Task: estimate the HSE06 result for CdZn₄Se₃Te₂ in Cm ((001) biaxial strain, ε = -0.8%).
Answer: computed energy band gap 1.62 eV

Q: What does rev-vdW-DF2 give for magnesium scandium sulfide (MgSc₂S₄) in R3̄m (remark: doubtful)?
A: The directional harmonic mean hole mass ⟨1/m_h*⟩⁻¹ is 2.109 mₑ.

Task: estimate the PBEsol result for SrCaSnO₄ in Cmcm.
Answer: ΔH_f -2.47 eV/atom

Task: estimate the PBEsol result for Pt₃Ir₂Co₅ in P3m1 ((0001) biaxial strain, ε = +1.5%) (remark: doubtful).
Answer: strain energy 8.693 meV per atom

Q: What does r2SCAN give for SrMoO4 in C2/c (on the lattice of HgMoO4)?
A: The average electron effective mass is 1.66 mₑ.

Q: What does PBEsol give for CdAlGaS₂Te₂ in C2?
A: The average volume per atom is 26.8 A^3/atom.

Task: estimate the BEEF-vdW result for KPH in P1.
Answer: average volume per atom 26.9 A^3/atom

Q: What does PET-OMat-S (machine-learned potential) give for Ca₄CdSn₂ in R3̄m?
A: The lowest zone-centre optic mode frequency (negative when imaginary) is 61.53 cm⁻¹.

Q: What does r2SCAN give for Ni5In3 in Cmmm (-1.6% biaxial strain in the (010) plane)?
A: The longest center-to-vertex distance in the Ni coordination polyhedron is 2.829 Å and the strain perpendicular to the (010) plane is 1.790 %.

Q: What does HSE06 give for Mg₂SiGeP₂As₂ in C2 (67% unlike-species pairs, C2 ordering)?
A: The average volume per atom is 22.6 A^3/atom.

Task: estimate the SevenNet-l3i5 (machine-learned potential) result for Na3AsSe3 in R3c (remark: without LO-TO splitting).
Answer: highest phonon wavenumber at q = 0 (without LO–TO splitting) 228 cm⁻¹

Task: estimate the PBEsol result for CsAgAu₂Se₂ in C2/m (33% unlike-species pairs, C2/m ordering).
Answer: ΔH_f -0.40 eV/atom

Q: What does PBEsol give for CrNi₆Sn in P4/mmm (uniaxial [001] strain of +2%, laterally clamped)?
A: The density of states within about 0.2 eV of the Fermi energy is 0.940 states/eV per atom, the DOS spin polarization near E_F is 61.36 %, the highest spin moment of any atom is 1.740 Bohr magnetons, the magnetocrystalline anisotropy energy (MAE, easy axis positive) is 0.010 meV per atom, the magnetocrystalline anisotropy energy density (positive for an easy axis) is 0.135 MJ/m³ and the orbital moment m_orb of the most strongly magnetic element is 0.006 Bohr magnetons.

Task: estimate the PET-OMat-S (machine-learned potential) result for MoWIr₄Al₂ in P4/mmm.
Answer: average volume per atom 14.4 A^3/atom

Q: What does MACE-MPA-0+D3(BJ) (machine-learned potential) give for Al₆As₅Sb in P3m1?
A: The polycrystalline shear modulus in the Voigt-Reuss-Hill approximation is 32.96 GPa, the isotropic Young's modulus in the Voigt–Reuss–Hill (VRH) scheme is 87.46 GPa, the second-order elastic constant C11 is 135.6 GPa, the second-order elastic constant C12 is 61.33 GPa, the second-order elastic constant C13 is 54.53 GPa and the second-order elastic constant C33 is 145.7 GPa.

Q: What does BEEF-vdW give for TiCuAgF₈ in P3m1 (at a pressure of 4 GPa) (remark: doubtful)?
A: The magnetization M is 0.02 Bohr magnetons per atom.

Q: What does PBEsol give for Na₄GaCl₅ in C2/m?
A: The directional harmonic mean hole mass ⟨1/m_h*⟩⁻¹ is 2.090 mₑ.

Q: What does WC give for Pb2MnWO6 in Fm-3m (remark: doubtful: it includes the strain energy of another functional's geometry)?
A: The ΔH_f is -1.59 eV/atom.

Q: What does LDA give for Au2N4TeSe in P-1 (P-1 order with 100% unlike pairs) (remark: doubtful: it includes the strain energy of another functional's geometry)?
A: The ΔH_f is 0.02 eV/atom.

Q: What does LDA give for β′-TaRu?
A: The density of states within about 0.2 eV of the Fermi energy is 1.008 states/eV per atom and the Fermi-surface average of v_F is 4.816 10⁵ m/s.

Task: estimate the r2SCAN result for BaAg2SiS3Se in Cmc21.
Answer: ΔH_f -1.05 eV/atom

Task: estimate the PBEsol result for Ba₂InO₄ in I4/mmm.
Answer: K_0 94 GPa

Q: What does PBEsol give for Cd3Zn5S6Te2 in P3m1 (-0.8% biaxial strain in the (0001) plane)?
A: The computed direct band gap is 0.188 eV.

Task: estimate the SevenNet-l3i5 (machine-learned potential) result for KPbGeO₃F in P6̄m2.
Answer: average volume per atom 20.2 A^3/atom

Q: What does MS-B86bl give for Co₃NiAl₄ in Im3̄m (using the Co₃PtAl₄ cell parameters)?
A: The density of states within about 0.2 eV of the Fermi energy is 0.379 states/eV per atom, the DOS spin polarization near E_F is 38.85 % and the highest spin moment of any atom is 0.698 Bohr magnetons.

Q: What does PBEsol give for Ti3Cr3CN5 in P3m1?
A: The average volume per atom is 8.9 A^3/atom.

Q: What does BLYP give for cubic tantalum carbide (uniaxial strain ∥ [110]: -0.8%)?
A: The density of states within about 0.2 eV of the Fermi energy is 0.333 states/eV per atom, the Fermi-surface average of v_F is 9.114 10⁵ m/s, the strain energy is 1.148 meV per atom and the σ (uniaxial, tension positive) is -3.922 GPa.

Task: estimate the HSE06+BSE result for LiAcFeH₆ in P3m1.
Answer: ground-state direct-exciton binding energy 0.656 eV

Task: estimate the rMS-RPBEl result for molybdenum triboride (MoB₃) in R3̄m.
Answer: ΔH_f -0.27 eV/atom

Q: What does r2SCAN give for Sn₃CdS₄ in P4̄3m?
A: The average electron effective mass is 0.35 mₑ.

Task: estimate the PBEsol result for Sc₆WO₁₂ in R3̄ (at a pressure of 1.5 GPa).
Answer: average volume per atom 11.1 A^3/atom
Experimentally, Sc6WO12 (R-3) at ambient pressure has a volume of 11.66 Å³/atom (diffraction).

Task: estimate the r2SCAN result for Na₂CdSiSe₄ in I4̄2m.
Answer: onset energy of strong light absorption (abs. coeff. 10/μm) 3.116 eV, reflectance (589 nm) 17.94 %, refractive index at 589 nm 2.469, absorption index k at 589 nm 0.021, refractive index at 193 nm 2.334 and absorption index k at 193 nm 1.266